According to PBE, Al3Pt2 (R-3m, no. 166) has a formation energy of -0.4 eV/atom. As measured, Al3Pt2 (P-3m1) has a formation enthalpy of -475 kJ/mol (quoted from the de Boer and Pretorius compilations).
At the PBE+D3 level, BiPZn3 (Pmm2, no. 25) (remark: doubtful: it includes the strain energy of another functional's geometry) shows a formation energy of 0.1 eV/atom.
At the r2SCAN level, ordered Ni2Ge0.75Si0.25 (Pmm2, no. 25) shows a formation energy of -0.3 eV/atom.
According to PBE, S6SiSnZr (P3m1, no. 156) has a formation energy of -0.4 eV/atom.